DFT results

* monoclinic NaNiTc2O6 (C2/m): r²SCAN+U calculated Eg (direct) 0.30 eV
* Y4Zr3O12 (P-1): DFT (PBE) calculated Eg (direct) 4.32 eV
* V2O5 (I213): r²SCAN+U calculated Eg (direct) 3.32 eV; vs experiment: V2O5 (Pmmn): smallest direct gap = 2.3 eV (powder, diffuse reflectance)
* RbNa2P (Fm-3m): HSE06 hybrid DFT calculated Eg (direct) 1.60 eV
* trigonal ordered Rb0.5Li0.5SbO3 (P-31m): HSE06 hybrid DFT calculated Eg (direct) 5.18 eV, mass density 4.46 g/cc, decomposition energy (negative if stable) -28 meV per atom
* trigonal CsTlAg2Se2 (P-3m1): HSE06 hybrid DFT calculated Eg (direct) 1.04 eV
* trigonal TlAlMo2O8 (P-3m1): HSE06 hybrid DFT calculated Eg (direct) 5.32 eV
* triclinic Na2BaBi2O5 (P1): HSE06 hybrid DFT calculated Eg (direct) 3.55 eV
* monoclinic Hg2WO4 (C2/c): HSE06 hybrid DFT calculated Eg (direct) 2.94 eV
* orthorhombic Rb2HgSe2 (Ibam): r²SCAN+rVV10 calculated Eg (direct) 1.72 eV
* cubic Au3TaSe4 (P-43m): HSE06 hybrid DFT calculated Eg (direct) 1.77 eV
* CuAu-type CuInS2: HSE06 hybrid DFT calculated Eg (direct) 1.20 eV, mass density 4.67 g/cc, decomposition energy (negative if stable) -81 meV per atom; vs experiment: CuInS2 (chalcopyrite, I-42d): band gap = 1.55 eV (direct), density = 4.75 g/cm³
* cubic SrI2 (Fd-3m): HSE06 hybrid DFT calculated Eg (direct) 4.85 eV
* orthorhombic perovskite ScCrO3: r2SCAN meta-GGA calculated Eg (direct) 2.44 eV
* tetragonal BaSnAs2 (I-42d): DFT (PBE) calculated Eg (direct) 0.31 eV
* cubic Rb2NaTlF6 (Fm-3m): HSE06 hybrid DFT calculated Eg (direct) 5.73 eV
* orthorhombic CsYCdTe3 (Cmcm): HSE06 hybrid DFT calculated Eg (direct) 2.31 eV
* rhombohedral MgSeO3 (R-3): r²SCAN+rVV10 calculated Eg (direct) 4.96 eV
* orthorhombic NaLiSnSe2 (Pmn2_1): HSEsol calculated Eg (direct) 0.68 eV, mass density 4.52 g/cc
* rhombohedral MgPtF6 (R-3): HSE06 hybrid DFT calculated Eg (direct) 4.73 eV
* trigonal AgScTe2 (P3m1): HSE06 hybrid DFT calculated Eg (direct) 1.80 eV
* rock-salt CsF: B3LYP calculated Eg (direct) 7.64 eV, mass density 4.35 g/cc; vs experiment: density = 4.64 g/cm³ (single crystal)
* CoNbO4 (I41md): HSE06 hybrid DFT calculated Eg (direct) 3.47 eV
* α-AgSbS2 (C2/c): DFT (PBE) calculated Eg (direct) 1.48 eV; vs experiment: band gap = 1.7 eV (miargyrite)
* hexagonal NaZnAs (P-6m2): HSE06 hybrid DFT calculated Eg (direct) 1.13 eV
* orthorhombic SrFe2OSe2 (Pmmn): r2SCAN meta-GGA calculated Eg (direct) 0.39 eV
* cubic Cs2NaTcCl6 (Fm-3m): r2SCAN meta-GGA calculated Eg (direct) 0.63 eV
* tetragonal Tl2Au2HfSe4 (P4_2/nnm): HSE06 hybrid DFT calculated Eg (direct) 1.73 eV
* Mg3PoSe2 (Cmc21): HSE06 hybrid DFT calculated Eg (direct) 2.75 eV
* hexagonal Ba3Hf2GeO9 (P6_3/mmc): r²SCANh calculated Eg (direct) 5.13 eV, calculated band-gap energy (incl. SOC) 5.05 eV, mass density 7.86 g/cc, decomposition energy (negative if stable) 14 meV per atom
* K2Tl2Bi (Cmce): DFT (PBE) calculated Eg (direct) 0.61 eV
* hexagonal CaAl2P2 (P6_3/mmc): HSE06 hybrid DFT calculated Eg (direct) 2.48 eV, mass density 2.43 g/cc, decomposition energy (negative if stable) 17 meV per atom